SrAg5 (P6/mmm): calculated and measured properties

Volume
- calculated, rev-vdW-DF2: 21.87 Å³/atom
- calculated, r2SCAN: 21.63 Å³/atom
- calculated, MS2: 21.22 Å³/atom
- calculated, optB88-vdW: 21.88 Å³/atom
- calculated, PBEsol: 20.85 Å³/atom
- calculated, CHGNet 0.3.0 (machine-learned potential): 22.44 Å³/atom
- calculated, HSE06: 22.33 Å³/atom
- calculated, PET-OMat-S (machine-learned potential): 22.36 Å³/atom
- calculated, PBE: 22.32 Å³/atom
- calculated, r2SCAN+SOC: 21.6 Å³/atom
- calculated, r2SCAN+rVV10: 21.19 Å³/atom
- calculated, PET-OMAD-S (machine-learned potential): 20.82 Å³/atom
- calculated, LDA: 20.01 Å³/atom
- calculated, HISS: 22.4 Å³/atom
- expt.: 21.29 Å³/atom (diffraction)

Lattice constant a
- calculated, PBEsol: 5.62 Å
- calculated, PBE: 5.753 Å
- calculated, r2SCAN: 5.689 Å
- expt.: 5.675 Å (diffraction)
- expt.: 5.67 Å (hexagonal, x-ray diffraction)
- expt.: 5.644 Å (diffraction)
- expt.: 5.68 Å (D2d)

Lattice constant c
- calculated, PBE: 4.673 Å
- calculated, PBEsol: 4.573 Å
- calculated, r2SCAN: 4.597 Å
- expt.: 4.619 Å (CaCu5 type)

Density
- calculated, PBE: 7.77 g/cm³
- calculated, PBEsol: 8.323 g/cm³
- calculated, r2SCAN: 8.02 g/cm³
- calculated, r2SCAN+rVV10: 8.19 g/cm³
- expt.: 8.16 g/cm³ (hexagonal)